DFT results

| crystal | symmetry | case | functional | remark | result | lab value |
|---|---|---|---|---|---|---|
| Pt2Cu3Al3 | P-6m2 | - | LDA | - | ΔH_f -0.47 eV per atom | - |
| ZrSe₂ | - | atomically thin sheet, uniaxial strain of +6% in the sheet plane, transverse to the shortest primitive vector | GGA-PBE | - | conduction band minimum below the vacuum level 5.12 eV | - |
| Cs5LiS6 | Amm2 | - | SevenNet-0+D3(BJ) (machine-learned potential) | doubtful: it relaxed to a cell whose proportions differ from the given one's by over 8% | lowest optical-branch frequency at the BZ center (negative for an imaginary mode) -84.94 1/cm | - |
| TiTaC2 | C2/m | +2.25% uniaxial strain along [001] | GGA-PBEsol | - | electronic density of states near the Fermi level (within about 0.2 eV) 0.289 states/eV per atom; strain energy 7.883 meV/atom; uniaxial stress σ (positive in tension) 11.11 GPa | - |
| Hf₃Ni₂Si₃ | Cmcm | biaxially strained by +0.5% in the (001) plane | r²SCAN | - | electronic density of states near the Fermi level (within about 0.4 eV) 0.441 states/eV per atom | - |
| AgInBr₂ | P3̄m1 | biaxially strained by +3% in the (0001) plane | B3LYP | - | calculated E_g 2.64 eV | - |
| TaSi | Fm3̄m | - | r²SCAN | - | electronic density of states near the Fermi level (within about 0.2 eV) 0.538 states/eV per atom; average Fermi velocity 6.933 10⁵ m/s; Voigt–Reuss–Hill shear modulus 79.72 GPa; polycrystalline Young's modulus (Hill) 206.6 GPa; elastic stiffness coefficient c11 407.7 GPa; elastic stiffness coefficient c12 49.50 GPa | - |
| OsPSb | Pmn2₁ | - | GGA-PBE | - | B_0 159 GPa | - |
| MgZn₃O₄ | Pmm2 | biaxially strained by -1.5% in the (001) plane | GGA-PBE | doubtful | mean clamped-ion dielectric constant 4.448; directionally averaged long-wavelength refractive index 2.109 | - |
| Zn₂SSe | P3m1 | biaxially strained by +2% in the (0001) plane | r²SCAN | - | strain energy 7.292 meV/atom; mean in-plane stress (negative in compression) 2.649 GPa | - |
| InAlN₂ | P3m1 | under 3 GPa pressure | GGA-PBE | without LO-TO splitting | highest phonon wavenumber at q = 0 (without LO–TO splitting) 710 1/cm | - |
| Nb₂AsP | P6̄m2 | - | GGA-PBEsol | - | elastic-constant Debye temperature T_D 513.1 K | - |
| Sc₅Al₂P₇ | C2/m | - | r²SCAN | - | lattice parameter a 11.79 Å; unit-cell edge length b 5.273 Å; length of lattice vector c 8.257 Å; volumetric mass density 3.232 g/cc; ⟨d_NN⟩ 2.564 Å; conventional unit-cell parameter β 97.44 ° | - |
| Sc₂Y₂Al₃N₇ | Cm | - | LAK | - | calculated direct band gap 2.107 eV | - |
| Al₂NP | P3m1 | - | rev-vdW-DF2 | - | V/N 14.0 Å3/atom | - |
| Y₃CF₅ | P6̄2m | - | optB88-vdW | doubtful | orientationally averaged effective hole mass (harmonic average) 0.590 m0 | - |
| ZrPdTe₂S₂ | P2/m | - | SevenNet-l3i5 (machine-learned potential) | - | V/N 25.1 Å3/atom | - |
| BaSi₂ | Pnma | - | GGA-PBEsol | - | V/N 28.0 Å3/atom | volume = 29.03 Å³/atom (diffraction) |
| Ga2AlN3 | P3m1 | P3m1 order with 17% unlike pairs | HSEsol | - | calculated direct band gap 3.658 eV | Ga2AlN3 (alloy, P63mc): band gap = 4.09 eV (film, photoluminescence peak) |
| Sn₃C₅ | - | atomically thin sheet | HSE | doubtful: the step to a band edge, which was taken from another method's bands, may not hold here | calculated E_g 0.00 eV | - |
| Mn₂Ni₂Au₂Ge₇ | C2/m | - | GGA-PBE | - | maximum local spin moment 2.460 μB | - |
| Li5Cl4Br | I4/mmm | at 12 GPa | r2SCAN+rVV10 | - | lowest optical-branch frequency at the BZ center (negative for an imaginary mode) 81.86 1/cm | - |
| spinel MgGa₂O₄ | - | biaxially strained by +1% in the (001) plane | GFN1-xTB (tight binding) | - | V/N 11.1 Å3/atom | - |
| zinc blende GaN | F4̄3m | - | MS2 | - | E − E_WZ 6.74 meV/atom | - |
| Ni2InSn | Pmm2 | - | GGA-PBE | - | V/N 17.5 Å3/atom | - |
| Mg₃ZnO₄ | C2/m | [100], [010] shear strain component = +6.75% | GGA-PBE | - | calculated E_g 3.13 eV | - |
| Ba₃Ir₂CrO₉ | P6₃/mmc | - | PBE+U | - | ΔH_f -2.25 eV per atom | - |
| ScBN2 | Cmm2 | - | rev-vdW-DF2 | - | ΔH_f -0.65 eV per atom | - |
| Li₂TaNbO₆ | R3̄ | - | HSE06@PBE | - | calculated E_g 4.84 eV | - |
| GeBrI | - | atomically thin sheet | HSE06@PBE | doubtful | conduction band minimum below the vacuum level 3.65 eV | - |
| S | P3₂21 | - | PBE+D3(BJ) | doubtful | lattice parameter a 4.281 Å | - |
| MoTaAs₃ | C2/m | uniaxial strain ∥ [100]: +1%, transverse dimensions constant | GGA-PBE | - | ⟨d_NN⟩ 2.566 Å; shortest Mo–X distance (X in the first shell) 2.542 Å; first-shell Mo bond distance (max.) 2.623 Å | - |